Computed values

According to r2SCAN+U, Ca9Y3Co4O24 (space group P1) has a volume of 12.4 Å³ per atom. At the DFT-r2SCAN level, SrCaMg (space group P4/nmm) shows a volume of 41.4 Å³ per atom. At the DFT-r2SCAN level, Cu2AsS3 (space group Cc) shows a volume of 18.7 Å³ per atom. According to r2SCAN+rVV10, SbSe (space group P-3m1) has a volume of 28.1 Å³ per atom. According to DFT-r2SCAN, Y4InSnO (space group Cmcm) has a volume of 25.1 Å³ per atom. According to DFT-r2SCAN, Ca2AgGa3Al4 (space group P-4m2) has a volume of 20.0 Å³ per atom. At the DFT-r2SCAN level, Mg5Sb (space group Cmmm) shows a volume of 22.6 Å³ per atom. According to DFT-r2SCAN, Mg8Zn3Ga2 (space group Cmmm) has a volume of 20.7 Å³ per atom. According to r2SCAN+rVV10, Rb3YSb2Se6 (space group C2/m) has a volume of 30.4 Å³ per atom. According to DFT-r2SCAN, HfZrTi2P2 (space group I4mm) has a volume of 16.2 Å³ per atom. At the r2SCAN+U level, PbCrO(BO3) (space group Pnma) shows a volume of 12.2 Å³ per atom. In the lab, it shows a volume of 12.00 Å³/atom (diffraction). At the r2SCAN+rVV10 level, C11H9BrN2O2 (space group P-1) shows a volume of 10.2 Å³ per atom.